First-principles data

PuMnH8 (space group P-4n2)
functional: r²SCAN
maximum atomic magnetic moment μ_max: 4.43 μ_B
saturation magnetic polarisation Js: 0.82 T
energetic preference for ferromagnetism over the lowest-lying alternative ordering: 3.5 meV per magnetic atom

LiNiO2 (space group C2/m)
functional: r2SCAN+U
maximum atomic magnetic moment μ_max: 0.97 μ_B
saturation magnetic polarisation Js: 0.00 T
energetic preference for ferromagnetism over the lowest-lying alternative ordering: -6 meV per magnetic atom

Li2Y2Co15 (space group R-3m)
functional: r²SCAN
maximum atomic magnetic moment μ_max: 1.90 μ_B
saturation magnetic polarisation Js: 1.18 T
Fermi-level spin polarization magnitude: 58 %
energetic preference for ferromagnetism over the lowest-lying alternative ordering: 161 meV per magnetic atom

MnRuOs (space group Amm2)
functional: r²SCAN
maximum atomic magnetic moment μ_max: 3.23 μ_B
saturation magnetic polarisation Js: 0.00 T
Fermi-level spin polarization magnitude: 0.0 %
energetic preference for ferromagnetism over the lowest-lying alternative ordering: -198 meV per magnetic atom

inverse Heusler Fe2RuSi
functional: r²SCAN
maximum atomic magnetic moment μ_max: 2.92 μ_B
saturation magnetic polarisation Js: 1.27 T
Fermi-level spin polarization magnitude: 44 %
energetic preference for ferromagnetism over the lowest-lying alternative ordering: 81 meV per magnetic atom
experiment: Fe2RuSi (Fm-3m): saturation moment per atom = 1.218 μB (saturation magnetization at 5 K)

Lu7Cr5O18 (space group P21/c)
functional: r2SCAN+U
maximum atomic magnetic moment μ_max: 2.38 μ_B
saturation magnetic polarisation Js: 0.00 T
energetic preference for ferromagnetism over the lowest-lying alternative ordering: -16 meV per magnetic atom

Mn(OH)3 (space group P1)
functional: r2SCAN+rVV10
maximum atomic magnetic moment μ_max: 3.36 μ_B
saturation magnetic polarisation Js: 0.90 T
Fermi-level spin polarization magnitude: 100 %
energetic preference for ferromagnetism over the lowest-lying alternative ordering: 7 meV per magnetic atom

KNiAlF6 (space group Imma)
functional: r2SCAN+rVV10
maximum atomic magnetic moment μ_max: 1.72 μ_B
saturation magnetic polarisation Js: 0.00 T
energetic preference for ferromagnetism over the lowest-lying alternative ordering: -4 meV per magnetic atom

KTiCl3 (space group Pnma)
functional: r2SCAN+rVV10
maximum atomic magnetic moment μ_max: 1.36 μ_B
saturation magnetic polarisation Js: 0.00 T
energetic preference for ferromagnetism over the lowest-lying alternative ordering: -113 meV per magnetic atom

Ba2Sr2Fe4O9 (space group P4/mmm)
functional: r²SCAN
maximum atomic magnetic moment μ_max: 3.53 μ_B
saturation magnetic polarisation Js: 0.00 T
energetic preference for ferromagnetism over the lowest-lying alternative ordering: -165 meV per magnetic atom

colquiriite-type LiCaVF6
functional: r²SCAN
remark: the magnetic order is undecided
maximum atomic magnetic moment μ_max: 1.53 μ_B
saturation magnetic polarisation Js: 0.21 T
energetic preference for ferromagnetism over the lowest-lying alternative ordering: 0.0 meV per magnetic atom

RbEuF3 (space group Pnma)
functional: PBE
maximum atomic magnetic moment μ_max: 6.68 μ_B
saturation magnetic polarisation Js: 0.77 T
Fermi-level spin polarization magnitude: 91 %
energetic preference for ferromagnetism over the lowest-lying alternative ordering: 1 meV per magnetic atom

ScHf2V3Al3 (space group R-3m)
functional: r²SCAN
maximum atomic magnetic moment μ_max: 1.42 μ_B
saturation magnetic polarisation Js: 0.00 T
Fermi-level spin polarization magnitude: 0.0 %
energetic preference for ferromagnetism over the lowest-lying alternative ordering: -20 meV per magnetic atom

TiWBr6 (space group P42/m)
functional: r2SCAN+U
remark: the magnetic order is undecided
maximum atomic magnetic moment μ_max: 2.05 μ_B
saturation magnetic polarisation Js: 0.17 T
energetic preference for ferromagnetism over the lowest-lying alternative ordering: 0.0 meV per magnetic atom

LuCoRuSn (space group F-43m)
functional: r²SCAN
maximum atomic magnetic moment μ_max: 1.18 μ_B
saturation magnetic polarisation Js: 0.00 T
Fermi-level spin polarization magnitude: 0.0 %
energetic preference for ferromagnetism over the lowest-lying alternative ordering: -53 meV per magnetic atom

Ca3Mn2B10 (space group P2/m)
functional: r²SCAN
maximum atomic magnetic moment μ_max: 2.45 μ_B
saturation magnetic polarisation Js: 0.00 T
Fermi-level spin polarization magnitude: 0.0 %
energetic preference for ferromagnetism over the lowest-lying alternative ordering: -52 meV per magnetic atom

BaCrO2 (space group Cmcm)
functional: r2SCAN+U+rVV10
maximum atomic magnetic moment μ_max: 2.86 μ_B
saturation magnetic polarisation Js: 0.00 T
energetic preference for ferromagnetism over the lowest-lying alternative ordering: -132 meV per magnetic atom

NiFe2TcO6 (space group Pc)
functional: r2SCAN+U
maximum atomic magnetic moment μ_max: 3.90 μ_B
saturation magnetic polarisation Js: 0.56 T
energetic preference for ferromagnetism over the lowest-lying alternative ordering: -143 meV per magnetic atom

Fe3GaTe2 (space group P63/mmc)
functional: r²SCAN
remark: the magnetic order is undecided
maximum atomic magnetic moment μ_max: 2.84 μ_B
saturation magnetic polarisation Js: 0.69 T
Fermi-level spin polarization magnitude: 13 %
energetic preference for ferromagnetism over the lowest-lying alternative ordering: 1 meV per magnetic atom
experiment: ordered moment = 1.76 μB (for Fe, 2 K, saturation magnetisation), saturation moment per atom = 0.8403 μB (single crystal, 3 K, vibrating sample magnetometry)

Co5Pt (space group P-62m)
functional: PBE
maximum atomic magnetic moment μ_max: 1.80 μ_B
saturation magnetic polarisation Js: 1.45 T
Fermi-level spin polarization magnitude: 67 %
energetic preference for ferromagnetism over the lowest-lying alternative ordering: 152 meV per magnetic atom

SrMnSb2 (space group Pnma)
functional: PBE
maximum atomic magnetic moment μ_max: 3.72 μ_B
saturation magnetic polarisation Js: 0.00 T
Fermi-level spin polarization magnitude: 0.0 %
energetic preference for ferromagnetism over the lowest-lying alternative ordering: -333 meV per magnetic atom
experiment: ordered moment = 3.8 μB (orthorhombic Pnma, for Mn, neutron diffraction)

Li2MnS2 (space group Ibam)
functional: PBE
maximum atomic magnetic moment μ_max: 3.40 μ_B
saturation magnetic polarisation Js: 0.00 T
energetic preference for ferromagnetism over the lowest-lying alternative ordering: -455 meV per magnetic atom

MnNiRh3Ga3 (space group R-3m)
functional: PBE
maximum atomic magnetic moment μ_max: 3.59 μ_B
saturation magnetic polarisation Js: 0.00 T
Fermi-level spin polarization magnitude: 0.0 %
energetic preference for ferromagnetism over the lowest-lying alternative ordering: -67.4 meV per magnetic atom

Mn3CoAs2 (space group P4/nmm)
functional: r²SCAN
maximum atomic magnetic moment μ_max: 3.88 μ_B
saturation magnetic polarisation Js: 0.55 T
Fermi-level spin polarization magnitude: 25 %
energetic preference for ferromagnetism over the lowest-lying alternative ordering: -88 meV per magnetic atom